{"compound": "B3As2Sb", "space_group": "Imm2", "method": "revPBE", "calculated band gap [eV]": 0.82}
{"compound": "MoWO6", "space_group": "P21", "method": "HSE06", "calculated band gap [eV]": 2.29}
{"compound": "tantalum(IV) carbide", "system": "(11-20) slab, around 11 angstroms thick, outermost carbon swapped out for germanium", "method": "PBE", "calculated band gap [eV]": 0.00}
{"compound": "In3Sc3Y2N8", "space_group": "Cmm2", "method": "r2SCAN", "calculated band gap [eV]": 1.79}
{"compound": "Ga5P2As3", "space_group": "Imm2", "system": "(100) facet, 3.9 Å thick", "method": "LDA", "remark": "doubtful: the k-points may have missed a band edge, or a crossing of bands", "calculated band gap [eV]": 1.70, "experimental value": "bulk GaAs0.6P0.4 (alloy, F-43m): band gap = 1.91 eV (300 K)"}
{"compound": "Hg2InGa3Se8", "space_group": "C2", "method": "PBE0@PBE", "calculated band gap [eV]": 2.33}
{"compound": "BiSbS3", "space_group": "Cm", "system": "sheet, 1 layer", "method": "HSE06@PBE", "calculated band gap [eV]": 1.88}
{"compound": "AlLiPI", "space_group": "R3m", "method": "vdW-DF-cx", "calculated band gap [eV]": 0.00}